Simulation summary

Compound, Space group, Functional, Remark, Result, observed
tetragonal MnNiK2Cl6, "P4/m, no. 83", r2SCAN+U, -, maximum on-site magnetic moment 4.44 μB; volume magnetization μ_0M 0.00 T; energy of the lowest non-ferromagnetic order relative to the ferromagnetic state -75 meV per magnetic atom, -
cubic FeCuCs2F6, "Fm-3m, no. 225", r2SCAN+U, -, maximum on-site magnetic moment 4.03 μB; volume magnetization μ_0M 0.00 T; energy of the lowest non-ferromagnetic order relative to the ferromagnetic state -9 meV per magnetic atom, -
monoclinic VTiO4, "Cm, no. 8", r2SCAN+rVV10, -, maximum on-site magnetic moment 0.73 μB; volume magnetization μ_0M 0.17 T; energy of the lowest non-ferromagnetic order relative to the ferromagnetic state 11 meV per magnetic atom, -
tetragonal InSc2Ce, "P4/mmm, no. 123", DFT (PBE), -, maximum on-site magnetic moment 0.68 μB; volume magnetization μ_0M 0.00 T; unsigned degree of spin polarisation at E_F 0.0 %; energy of the lowest non-ferromagnetic order relative to the ferromagnetic state -2 meV per magnetic atom, -
trigonal FeCsGeO4, "P321, no. 150", r2SCAN+U, -, maximum on-site magnetic moment 3.64 μB; volume magnetization μ_0M 0.00 T; energy of the lowest non-ferromagnetic order relative to the ferromagnetic state -303 meV per magnetic atom, -
tetragonal CuPt2Fe, "P4/mmm, no. 123", r2SCAN meta-GGA, -, maximum on-site magnetic moment 3.50 μB; volume magnetization μ_0M 0.00 T; unsigned degree of spin polarisation at E_F 0.0 %; energy of the lowest non-ferromagnetic order relative to the ferromagnetic state -141 meV per magnetic atom, -
tetragonal Ga5Fe2Cl9, "I4mm, no. 107", r2SCAN+rVV10, -, maximum on-site magnetic moment 3.32 μB; volume magnetization μ_0M 0.00 T; energy of the lowest non-ferromagnetic order relative to the ferromagnetic state -4 meV per magnetic atom, -
orthorhombic FeAgOF2, "Pmma, no. 51", r2SCAN+U, -, maximum on-site magnetic moment 3.86 μB; volume magnetization μ_0M 0.00 T; energy of the lowest non-ferromagnetic order relative to the ferromagnetic state -244 meV per magnetic atom, -
rhombohedral WFeMg2O6, "R32, no. 155", r2SCAN+U, the magnetic order is undecided, maximum on-site magnetic moment 3.69 μB; volume magnetization μ_0M 0.43 T; energy of the lowest non-ferromagnetic order relative to the ferromagnetic state 0.0 meV per magnetic atom, -
tetragonal MnCaS2, "P4/nmm, no. 129", r2SCAN meta-GGA, -, maximum on-site magnetic moment 3.89 μB; volume magnetization μ_0M 0.00 T; energy of the lowest non-ferromagnetic order relative to the ferromagnetic state -542 meV per magnetic atom, -
tetragonal AgCsF3, "I4/mcm, no. 140", r2SCAN meta-GGA, -, maximum on-site magnetic moment 0.42 μB; volume magnetization μ_0M 0.00 T; energy of the lowest non-ferromagnetic order relative to the ferromagnetic state -26 meV per magnetic atom, -
CsCrCl3, Cc, r2SCAN+U, -, maximum on-site magnetic moment 3.46 μB; volume magnetization μ_0M 0.00 T; energy of the lowest non-ferromagnetic order relative to the ferromagnetic state -12 meV per magnetic atom, "CsCrCl3 (phase not stated): ordered moment 3.2 μB (for Cr, neutron diffraction)"
Mn3B4, Immm, DFT (PBE), -, maximum on-site magnetic moment 1.66 μB; volume magnetization μ_0M 0.44 T; unsigned degree of spin polarisation at E_F 18 %; energy of the lowest non-ferromagnetic order relative to the ferromagnetic state -16 meV per magnetic atom, "ordered moment 2.92 μB (powder, for Mn, Mn at 2(c) site, neutron diffraction)"
Cs3Hg2MnCl9, R-3m, r2SCAN+U+rVV10, the magnetic order is undecided, maximum on-site magnetic moment 4.50 μB; volume magnetization μ_0M 0.00 T; energy of the lowest non-ferromagnetic order relative to the ferromagnetic state 0.0 meV per magnetic atom, -
hexagonal NiCo4Mn, "P-6, no. 174", r2SCAN meta-GGA, -, maximum on-site magnetic moment 3.34 μB; volume magnetization μ_0M 1.95 T; unsigned degree of spin polarisation at E_F 76 %; energy of the lowest non-ferromagnetic order relative to the ferromagnetic state 43 meV per magnetic atom, -
Mn2Ni2Zn, I4mm, r2SCAN meta-GGA, -, maximum on-site magnetic moment 3.83 μB; volume magnetization μ_0M 1.71 T; unsigned degree of spin polarisation at E_F 47 %; energy of the lowest non-ferromagnetic order relative to the ferromagnetic state 8 meV per magnetic atom, -
cubic CoFe4Hf, "F-43m, no. 216", r2SCAN meta-GGA, -, maximum on-site magnetic moment 2.57 μB; volume magnetization μ_0M 1.61 T; unsigned degree of spin polarisation at E_F 60 %; energy of the lowest non-ferromagnetic order relative to the ferromagnetic state 160.2 meV per magnetic atom, -
hexagonal Ni2K2Br3Cl3, "P63/mmc, no. 194", r2SCAN+rVV10, -, maximum on-site magnetic moment 1.49 μB; volume magnetization μ_0M 0.00 T; energy of the lowest non-ferromagnetic order relative to the ferromagnetic state -150.5 meV per magnetic atom, -
tetragonal Mn4CN2, "P4/mmm, no. 123", r2SCAN meta-GGA, -, maximum on-site magnetic moment 3.18 μB; volume magnetization μ_0M 0.05 T; unsigned degree of spin polarisation at E_F 32 %; energy of the lowest non-ferromagnetic order relative to the ferromagnetic state -173 meV per magnetic atom, -
LiCoF4, I41md, r2SCAN meta-GGA, -, maximum on-site magnetic moment 3.03 μB; volume magnetization μ_0M 0.00 T; energy of the lowest non-ferromagnetic order relative to the ferromagnetic state -40 meV per magnetic atom, "LiCoF4 (P21/c): ordered moment 3.62 μB (for Co, 2 K, neutron powder diffraction)"
orthorhombic FeBa3O5, "Ibam, no. 72", r2SCAN meta-GGA, -, maximum on-site magnetic moment 2.81 μB; volume magnetization μ_0M 0.00 T; energy of the lowest non-ferromagnetic order relative to the ferromagnetic state -2 meV per magnetic atom, -
orthorhombic FeLa3Sb6, "C222, no. 21", r2SCAN meta-GGA, -, maximum on-site magnetic moment 2.89 μB; volume magnetization μ_0M 0.00 T; unsigned degree of spin polarisation at E_F 0.0 %; energy of the lowest non-ferromagnetic order relative to the ferromagnetic state -120 meV per magnetic atom, -
monoclinic AlEu2S3Br, "P21, no. 4", r2SCAN+rVV10, -, maximum on-site magnetic moment 6.86 μB; volume magnetization μ_0M 0.93 T; energy of the lowest non-ferromagnetic order relative to the ferromagnetic state 2 meV per magnetic atom, -
CeFeRh6, P4/mmm, r2SCAN meta-GGA, -, maximum on-site magnetic moment 3.43 μB; volume magnetization μ_0M 0.00 T; unsigned degree of spin polarisation at E_F 0.0 %; energy of the lowest non-ferromagnetic order relative to the ferromagnetic state -41 meV per magnetic atom, -
orthorhombic CrAlBeO4, "Pnma, no. 62", r2SCAN+U, -, maximum on-site magnetic moment 2.39 μB; volume magnetization μ_0M 0.00 T; energy of the lowest non-ferromagnetic order relative to the ferromagnetic state -65 meV per magnetic atom, -
rhombohedral MnCa4S5, "R-3m, no. 166", r2SCAN meta-GGA, -, maximum on-site magnetic moment 4.47 μB; volume magnetization μ_0M 0.00 T; energy of the lowest non-ferromagnetic order relative to the ferromagnetic state -2 meV per magnetic atom, -
cubic GdLiRb2Br6, "Fm-3m, no. 225", DFT (PBE), -, maximum on-site magnetic moment 6.89 μB; volume magnetization μ_0M 0.24 T; energy of the lowest non-ferromagnetic order relative to the ferromagnetic state 0.0 meV per magnetic atom, -
hexagonal EuLiAs, "P63/mmc, no. 194", r2SCAN meta-GGA, -, maximum on-site magnetic moment 6.87 μB; volume magnetization μ_0M 1.22 T; unsigned degree of spin polarisation at E_F 100 %; energy of the lowest non-ferromagnetic order relative to the ferromagnetic state 13 meV per magnetic atom, -
orthorhombic TiKCs2F6, "Immm, no. 71", r2SCAN+U, the magnetic order is undecided, maximum on-site magnetic moment 0.72 μB; volume magnetization μ_0M 0.06 T; energy of the lowest non-ferromagnetic order relative to the ferromagnetic state 0.0 meV per magnetic atom, -
monoclinic Fe5CuS8, "C2, no. 5", r2SCAN meta-GGA, -, maximum on-site magnetic moment 3.51 μB; volume magnetization μ_0M 0.21 T, -
monoclinic Bi2Mn2Cs, "C2/m, no. 12", r2SCAN meta-GGA, -, maximum on-site magnetic moment 4.22 μB; volume magnetization μ_0M 0.00 T; unsigned degree of spin polarisation at E_F 0.0 %; energy of the lowest non-ferromagnetic order relative to the ferromagnetic state -34 meV per magnetic atom, -
monoclinic CoICl, "Cc, no. 9", r2SCAN+U+rVV10, -, maximum on-site magnetic moment 2.54 μB; volume magnetization μ_0M 0.00 T; energy of the lowest non-ferromagnetic order relative to the ferromagnetic state -27.1 meV per magnetic atom, -